Simulation summary

V₈GaSi₇As₈ [P4̄m2] / r2SCAN / density: 6.14 g/cm3 / formation energy ΔEcp relative to the most competing phases: 65 meV/atom / E_coh per atom: 4.42 eV/atom / D(EF): 0.29 per eV per atom
As₁₅Te₂S₁₆Br₁₅ [P1], no spin / HSE06+D3 / volume: 24.4 Å3/atom
WMnFeAl [F4̄3m], neutral v_Fe, Fe-rich / r2SCAN / E_form: 2.21 eV
Cs₄KVWO₄F₈ [Pmm2], (121) surface / r2SCAN / surface energy σ: 0.24 J/m²
V₉Te₈ [P3m1] / r2SCAN / volume: 22.2 Å3/atom
RaBa₃O₄ [Pm3̄m] / r2SCAN / density: 6.66 g/cm3 / formation energy ΔEcp relative to the most competing phases: 8 meV/atom / E_coh per atom: 5.06 eV/atom
cobalt aluminum oxide [Pnma] / r²SCAN+U+rVV10 / magnetic moment per atom: 0.00 μB per atom
BiW₂O₆ [C2/c] / r2SCAN / magnetic moment per atom: 0.00 μB per atom
ZrZn2Al [P4/mmm], (212) surface / r2SCAN / surface energy σ: 1.85 J/m²
dinickel germanide [P2₁/m] / r2SCAN / magnetic moment per atom: 0.00 μB per atom
Pd₄Sb [R3̄m], (0001) surface / r2SCAN / work function: 4.84 eV
Ga₃₃O₄₇ [Pm] / r2SCAN / E: 186 GPa
TiAlGe [P4/nmm] / r2SCAN / compression modulus: 110 GPa
iron monoboride [I4₁/amd] / r2SCAN / volume: 8.1 Å3/atom; vs observed: FeB (Pnma): volume = 8.23 Å³/atom (300 K, diffraction)
MgZrNi₃ZnSb₃ [Cm] / r²SCAN+rVV10 / heat of formation: -0.50 eV/atom
Mg₃ZnSc₈Se₁₆ [P4̄m2] / r²SCAN+rVV10 / compression modulus: 66 GPa